Simulation summary

PBE+U gives Rh9Gd2B4C2 [P6/mmm, hexagonal] a cell parameter a of 5.604 angstrom and a c-axis length of 8.516 angstrom.
DFT (PBEsol) gives RuPdPtCo [Pmmm, orthorhombic] a N(E) within ~0.2 eV of EF of 1.527 states/eV per atom, a ⟨vF⟩ of 2.971 10⁵ m/s, a spin polarization near the Fermi level of -13.82 % and a highest spin moment of any atom of 1.818 Bohr magnetons.
DFT (PBE) predicts that Pt2GaBi [Pmmn] (-3% biaxial strain in the (001) plane, other dimensions held) has a N(E) within ~0.2 eV of EF of 0.361 states/eV per atom.
HSEsol predicts that Cu3PSe4 [Pmn21] has a theoretical Eg^dir of 1.070 eV. Experiment gives it a band gap of 1.35 eV (optical band gap).
GW (G0W0 from LDA) gives rock-salt TlBr [Fm-3m, cubic] a theoretical bandgap of 3.1 eV. As measured, TlBr (CsCl type, Pm-3m) has a band gap of 2.68 eV (indirect).
PET-OMat-S (machine-learned potential) predicts that MnAg2GeSe4 [I-42m, tetragonal] (remark: not the ground state; without LO-TO splitting) has a highest phonon wavenumber at q = 0 (without LO–TO splitting) of 272 cm-1.
PET-OMat-S (machine-learned potential) gives GeSi3O8 [C2/m] (-0.5% biaxial strain in the (001) plane) an average volume per atom of 8 Å3/atom.
SevenNet-0 (machine-learned potential) predicts that AuK2F4 [C2/m, monoclinic] (initial space group C2/m) has a ΔHf of -1.9 eV atom⁻¹.
DFT (PBE) predicts that Ti5C2N3 [I4/mmm] (+3% uniaxial strain along [001]) has a N(E) within ~0.2 eV of EF of 0.364 states/eV per atom, an E_strain of 12.36 meV per atom and a uniaxial stress σ (positive in tension) of 12.94 GPa.
DFT-LDA predicts that Hf4Nb2CN5 [P-3m1] has a N(E) within ~0.4 eV of EF of 0.246 states/eV per atom.
non-SCC DFTB (tight binding) gives SiO2 [P6222, hexagonal] (+3% uniaxial deformation along [1-100]) an average volume per atom of 13 Å3/atom. Experiment gives unstrained SiO2 (P6222) a volume of 13.23 Å³/atom (diffraction).
DFT-LDA predicts that a sheet of ZrS2 (+0.75% uniaxial strain along a shortest lattice vector) has a theoretical Eg^dir of 1.497 eV.
DFT (PBEsol) predicts that GaInCu2O4 [C2/m, monoclinic] (-2% uniaxial deformation along [001]) has an electron band mass of 0.45 mₑ.
DFT-LDA gives beta-InSe ((0001) in-plane biaxial strain of -0.8%) a lowest optical phonon frequency at Γ (imaginary shown as negative) of 17.32 cm-1.
DFT (PBEsol) predicts that Cu3InO2 [Cmce, orthorhombic] has a theoretical bandgap of 0.0 eV.
Tersoff (force field) predicts that GeSi13 [R3m, rhombohedral] ((0001) in-plane biaxial strain of +2%) has an E_strain of 10.38 meV per atom and an average in-plane stress (σxx + σyy)/2 (tensile > 0) of 4.012 GPa.